Calculated properties

1. Al3 As2 P1 [I4̄m2], +0.8% biaxial strain in the (110) plane: PBEsol (remark: without LO-TO splitting) highest-frequency Γ mode without LO–TO splitting 421 cm⁻¹
2. Pt2 S8 Se2 Sn3 [P3m1], -0.5% uniaxial strain along [11-20]: rVV10 (remark: without LO-TO splitting) highest-frequency Γ mode without LO–TO splitting 331 cm⁻¹
3. Nb1 Ni2 Zn3 [P4/mmm]: PBEsol (remark: without LO-TO splitting) highest-frequency Γ mode without LO–TO splitting 253 cm⁻¹
4. TaW2Mo5 [I4/mmm]: HSE06 (remark: without LO-TO splitting) highest-frequency Γ mode without LO–TO splitting 272 cm⁻¹
5. Ga1 La2 Sn1 [Amm2]: PBEsol (remark: without LO-TO splitting) highest-frequency Γ mode without LO–TO splitting 172 cm⁻¹
6. Au4 Si1 [I4̄2m], -3% uniaxial strain along [110]: PBEsol (remark: without LO-TO splitting) highest-frequency Γ mode without LO–TO splitting 334 cm⁻¹
7. I3 Li6 N1 [P3̄m1]: PBEsol (remark: without LO-TO splitting) highest-frequency Γ mode without LO–TO splitting 696 cm⁻¹
8. AgHg2InTe4 [I-42m]: PBEsol (remark: without LO-TO splitting) highest-frequency Γ mode without LO–TO splitting 161 cm⁻¹
9. Al1 Ga2 N3 [P31m]: r2SCAN (remark: without LO-TO splitting) highest-frequency Γ mode without LO–TO splitting 714 cm⁻¹
10. As4 Hg2 Si1 Sn1 [I4̄]: r2SCAN (remark: without LO-TO splitting) highest-frequency Γ mode without LO–TO splitting 361 cm⁻¹
11. MgAl2O4 spinel [Fd-3m], -1.5% uniaxial strain along [111]: PBEsol (remark: without LO-TO splitting) highest-frequency Γ mode without LO–TO splitting 754 cm⁻¹ [observed: unstrained MgAl2O4 (cubic spinel, Fd-3m): highest zone-centre phonon 768 cm⁻¹ (single crystal, confocal Raman)]
12. scandium disilicide [P6/mmm], on the lattice of YSi2: r2SCAN (remark: without LO-TO splitting) highest-frequency Γ mode without LO–TO splitting 405 cm⁻¹
13. As1 Ga1 Na1 [C2/m]: WC (remark: without LO-TO splitting) highest-frequency Γ mode without LO–TO splitting 258 cm⁻¹
14. Br3 Cl1 Rb4 [Pm3̄m]: PET-MAD-S 1.6 (machine-learned potential) (remark: without LO-TO splitting) highest-frequency Γ mode without LO–TO splitting 100 cm⁻¹
15. Al3 Cu1 Ga1 In1 O8 [R3m]: HSE06 (remark: without LO-TO splitting) highest-frequency Γ mode without LO–TO splitting 787 cm⁻¹
16. Au3 Cu5 [Cmmm]: HSE06 (remark: without LO-TO splitting) highest-frequency Γ mode without LO–TO splitting 195 cm⁻¹